Simulation summary

Formula  Space group  Case  observed  Functional  Remark  Result
tetragonal Cu4Ni5 (001) surface  I4/mmm  3.5 Å thin film  -  HSE12s  -  D(E) averaged from about 0.2 eV below to about 0.2 eV above EF 0.309 states/eV per atom; spin polarization near the Fermi level -5.77 %; largest on-site spin moment 1.091 Bohr magnetons
monoclinic NiPt2Ti3  P21/m  -  -  MACE-MPA-0 (machine-learned potential)  -  cell volume per atom 15 Å³/atom
hexagonal MoTe2  P-6m2  two-dimensional structure, 2-layer  bulk MoTe2 (P63/mmc): smallest direct gap 1.03 eV (room-temperature photoluminescence)  HSE12  -  computed min. direct gap 1.611 eV; hole effective mass (harmonic mean over directions) 0.531 m₀
orthorhombic Cd3Mg2Se2Te3 (100) surface  Imm2  8.9 Å thin film  -  DFT (LDA)  doubtful: it includes the strain energy of another functional's geometry  surface energy per unit area 0.4 J m⁻²